Crystal & Space group & Theory & Atomic volume [Å3/atom] & expt. \\
\hline
WCo₂Ni & I4̄m2, No. 119 & SevenNet-0 (machine-learned potential) & 11.8 & - \\
Sr₂NbSbO₇ & Cm, No. 8 & PBEsol & 13.9 & - \\
Y₃Pt₂Ga₄ & C2/m, No. 12 & PBEsol & 19.5 & - \\
tungsten monophosphide & P6̄m2, No. 187 & PBEsol & 14.3 & WP (Pnma): volume = 14.39 Å³/atom (diffraction) \\